MACE-MPA-0 (machine-learned potential) run on In2Zn2O5 [P63/mmc] finished: Hill shear modulus = 44.01 GPa, aggregate Young's modulus Y (VRH) = 119.2 GPa, elastic stiffness constant C11 = 208.8 GPa, elastic stiffness constant C12 = 140.8 GPa, elastic stiffness constant C13 = 82.51 GPa, elastic stiffness constant C33 = 201.9 GPa
DFT (PBEsol) run on ZrTiSe4 [Imma] finished: V/N = 23 A^3/atom [measured: ZrTiSe4 (P2/m): volume = 23.13 Å³/atom (diffraction)]
DFT (PBEsol) run on SnZnO3 [Pnma] finished: ΔEf = -1.6 eV per atom
r2SCAN meta-GGA run on Mn3InC [Pm-3m], on the lattice of Ti3InC finished: density of states within about 0.2 eV of the Fermi energy = 0.603 states/eV per atom, spin polarization near the Fermi level = 1.71 %, largest local magnetic moment (spin contribution) = 3.699 μB
EAM (force field) run on NiPdCo2 [Cmmm] finished: minimum optical phonon frequency ω_min at the Γ point (imaginary modes negative) = 94.63 cm^-1
r2SCAN meta-GGA run on AsI3, atomically thin sheet, +2% equibiaxial in-plane strain finished: strain energy = 3.667 meV per atom, avg. in-plane σ2D (tension > 0) = 0.482 N/m
SevenNet-l3i5+D3(BJ) (machine-learned potential) run on tetradymite-type Sb2SeTe2 [R-3m], -2% (0001) biaxial strain (remark: without LO-TO splitting) finished: top zone-centre optical mode = 194 cm^-1 [measured: unstrained Sb2SeTe2 (rhombohedral tetradymite-type, R-3m): highest zone-centre phonon = 168 cm⁻¹ (300 K, polarised micro-Raman)]
DFT (PBE) run on Li2TaAsO6 [R-3] finished: electron band mass = 0.68 m₀
DFT-LDA run on SnSe, atomically thin sheet, same cell size and shape as GeSe finished: electron affinity χ = 3.5 eV
PET-MAD-S 1.6 (machine-learned potential) run on Na5LiF6 [C2/m] (remark: without LO-TO splitting) finished: top zone-centre optical mode = 429 cm^-1
PET-MAD-S 1.6+D3(BJ) (machine-learned potential) run on AgScBr4 [P2/m], ε_[001] = -1.6%, uniaxial finished: V/N = 28 A^3/atom
r2SCAN meta-GGA run on Ca2WTeO8 [I-4], -3% biaxial strain in the (100) plane, other dimensions held (remark: doubtful) finished: strain energy = 16.74 meV per atom
r2SCAN meta-GGA run on NiInHgO4 [Imma] finished: largest local magnetic moment (spin contribution) = 1.040 μB
PET-OMat-S+D3(BJ) (machine-learned potential) run on ZrHfS2Se2, atomically thin sheet, -1% equibiaxial in-plane strain finished: strain energy = 2.160 meV per atom, avg. in-plane σ2D (tension > 0) = -0.896 N/m
DFT (PBE) run on TiO2 [Fd-3m], 3 GPa (remark: without LO-TO splitting) finished: top zone-centre optical mode = 1015 cm^-1 [measured: TiO2 (rutile, P42/mnm) at ambient pressure: highest zone-centre phonon = 24.78 THz (B2g mode, Raman scattering)]
DFT (PBEsol) run on Ru2LaGe2 [I4/mmm], -1% (110) biaxial strain finished: calculated energy gap = 0.0 eV
r²SCAN+rVV10 run on Zr2Ti2Hf3Si5 [C2] finished: density of states within about 0.4 eV of the Fermi energy = 0.620 states/eV per atom
rVV10 run on face-centered cubic Mo (remark: doubtful: the cell is unstable against strain in DFT) finished: elastic stiffness constant C11 = 104.0 GPa, elastic stiffness constant C12 = 299.1 GPa, elastic stiffness constant C44 = -17.22 GPa
PBE0 run on SnMg2SiP4 [I-4] finished: calculated minimum direct energy gap = 3.007 eV
PET-MAD-S 1.6 (machine-learned potential) run on SrCa2F6 [P-3m1] finished: bulk modulus K = 80 GPa
rev-vdW-DF2 run on HfZrTa2Se8 [P2/m], +4.5% biaxial strain in the (001) plane finished: V/N = 25 A^3/atom
PET-OMAD-S (machine-learned potential) run on Zr3Si3N8 [P31c] finished: bulk modulus K = 154 GPa
PET-OMat-S+D3(BJ) (machine-learned potential) run on InSc4N5 [Immm] finished: V/N = 12 A^3/atom
DFT (PBE) run on YNaF4 [R-3m], uniaxial strain ∥ [0001]: +1.5%, transverse dimensions constant finished: calculated energy gap = 6.7 eV